Calculated properties

| Crystal | Symmetry | Functional | Volume [Å³ per atom] | experimental value |
|---|---|---|---|---|
| SrBi2O6 | P-31m | r2SCAN | 16.1 | volume 15.77 Å³/atom (diffraction) |